the RPA on formation and cohesion (on PBEsol's orbitals) predicts that KSn2Br5 (space group I4/mcm) (remark: from white Sn) has a formation energy by the RPA of -1.17 eV per atom.
the RPA on formation and cohesion (on PBEsol's orbitals) gives TiNi6Si (space group P4/mmm, No. 123) (remark: from hcp Ti) a formation energy by the RPA of -0.40 eV per atom.
the RPA on formation and cohesion (on r2SCAN's orbitals) gives Li2AgSn (space group Fm-3m, No. 225) (remark: from white Sn) a formation energy by the RPA of -0.29 eV per atom.
the RPA on formation and cohesion (on PBEsol's orbitals) predicts that chalcopyrite copper thiogallate has a formation energy by the RPA of -0.72 eV per atom and a cohesive energy by the RPA of 3.53 eV per atom.
the RPA on formation and cohesion (on PBEsol's orbitals) predicts that LiCu5Si2 (space group Pmm2, No. 25) has a formation energy by the RPA of -0.11 eV per atom and a cohesive energy by the RPA of 3.39 eV per atom.
Measurements on BaTiO3 (P4mm) find a formation enthalpy of -1659.8 kJ/mol (298 K). the RPA on formation and cohesion (on PBEsol's orbitals) gives rhombohedral barium metatitanate (space group R3m, No. 160) (remark: from hcp Ti) a formation energy by the RPA of -3.33 eV per atom.
the RPA on formation and cohesion (on PBEsol's orbitals) predicts that LaPt2GeSi (space group P4/nmm, No. 129) has a formation energy by the RPA of -1.04 eV per atom.
the RPA on formation and cohesion (on PBE's orbitals) gives Na2PtH4 (space group I4/mmm, No. 139) a formation energy by the RPA of -0.38 eV per atom.
the RPA on formation and cohesion (on PBE's orbitals) gives half-Heusler TiIrSb a formation energy by the RPA of -0.85 eV per atom and a cohesive energy by the RPA of 5.56 eV per atom.
the RPA on formation and cohesion (on PBEsol's orbitals) predicts that PdPtS2 (space group Pmna) has a formation energy by the RPA of -0.41 eV per atom.
the RPA on formation and cohesion (on PBEsol's orbitals) gives titanium diantimonide (space group I4/mcm, No. 140) (remark: from hcp Ti) a formation energy by the RPA of -0.48 eV per atom.
the RPA on formation and cohesion (on PBEsol's orbitals) predicts that KAgF6 (space group R-3) has a formation energy by the RPA of -1.28 eV per atom and a cohesive energy by the RPA of 2.16 eV per atom.
the RPA on formation and cohesion (on PBEsol's orbitals) predicts that Ni2Ga (space group P63/mmc, No. 194) has a formation energy by the RPA of -0.32 eV per atom.
the RPA on formation and cohesion (on PBEsol's orbitals) gives LiPt2Al (space group Fm-3m) a formation energy by the RPA of -0.94 eV per atom.
the RPA on formation and cohesion (on PBEsol's orbitals) gives Pd3Zn4 (space group I4/mmm, No. 139) a formation energy by the RPA of -0.54 eV per atom and a cohesive energy by the RPA of 2.67 eV per atom.
the RPA on formation and cohesion (on PBEsol's orbitals) predicts that Sc2PtAl3 (space group R-3m, No. 166) has a formation energy by the RPA of -0.82 eV per atom.
As measured, LiZnN (F-43m) has a formation enthalpy of -137 kJ/mol (powder, high-temperature oxide melt drop solution calorimetry). the RPA on formation and cohesion (on PBE's orbitals) predicts that Nowotny–Juza lithium zinc nitride has a formation energy by the RPA of -0.37 eV per atom and a cohesive energy by the RPA of 2.82 eV per atom.
Experiment gives CaSn (Cmcm) a formation enthalpy of -38 kcal/mol (298 K). the RPA on formation and cohesion (on PBEsol's orbitals) gives CaSn (space group Cmcm, No. 63) (remark: from white Sn) a formation energy by the RPA of -0.69 eV per atom.
the RPA on formation and cohesion (on PBEsol's orbitals) predicts that LiPd2Al (space group Fm-3m, No. 225) has a formation energy by the RPA of -0.82 eV per atom and a cohesive energy by the RPA of 3.76 eV per atom.
Measurements on ScIr (Pm-3m) find a formation enthalpy of -179.4 kJ/mol, or -0.9297 eV/atom (powder, direct synthesis calorimetry). the RPA on formation and cohesion (on PBE's orbitals) predicts that B2 ScIr (space group Pm-3m) has a formation energy by the RPA of -1.07 eV per atom and a cohesive energy by the RPA of 6.39 eV per atom.
the RPA on formation and cohesion (on PBEsol's orbitals) predicts that AuCu3-type YIn3 (space group Pm-3m) (remark: from fcc In) has a formation energy by the RPA of -0.49 eV per atom.
the RPA on formation and cohesion (on PBEsol's orbitals) gives MoSi2N4 (space group P63/mmc, No. 194) a formation energy by the RPA of -0.94 eV per atom and a cohesive energy by the RPA of 5.85 eV per atom.
As measured, Pd2Si (P-62m) has a formation enthalpy of -240 kJ/mol (298 K). the RPA on formation and cohesion (on PBEsol's orbitals) predicts that Pd2Si (space group P-62m) has a formation energy by the RPA of -0.70 eV per atom and a cohesive energy by the RPA of 4.50 eV per atom.
Experimentally, CaMoO4 (I41/a) has a formation enthalpy of -1541.4 kJ/mol, or -2.6626 eV/atom (single crystal, 298 K). the RPA on formation and cohesion (on PBEsol's orbitals) predicts that scheelite-type CaMoO4 (space group I41/a) has a formation energy by the RPA of -2.60 eV per atom and a cohesive energy by the RPA of 5.52 eV per atom.
Experiment gives Ni3Sn (P63/mmc) a formation enthalpy of -99.6 kJ/mol (LT, 298 K, nominal composition Ni0.74Sn0.26, tin solution calorimetry). the RPA on formation and cohesion (on PBEsol's orbitals) predicts that hexagonal Ni3Sn (remark: from white Sn) has a formation energy by the RPA of -0.21 eV per atom.
the RPA on formation and cohesion (on PBEsol's orbitals) predicts that NaLi5B2N4 (space group P-1, No. 2) has a formation energy by the RPA of -0.83 eV per atom and a cohesive energy by the RPA of 4.05 eV per atom.
the RPA on formation and cohesion (on PBEsol's orbitals) predicts that ScHCl2 (space group P63/mmc) has a formation energy by the RPA of -1.75 eV per atom and a cohesive energy by the RPA of 3.77 eV per atom.